compound; space group; theory; magnetic moment per atom [μB per atom]; measured
MnGaGe; I4/mmm; r2SCAN meta-GGA; 1.0; MnGaGe (P4/nmm): saturation moment per atom 0.5533 μB (4.2 K, saturation magnetization)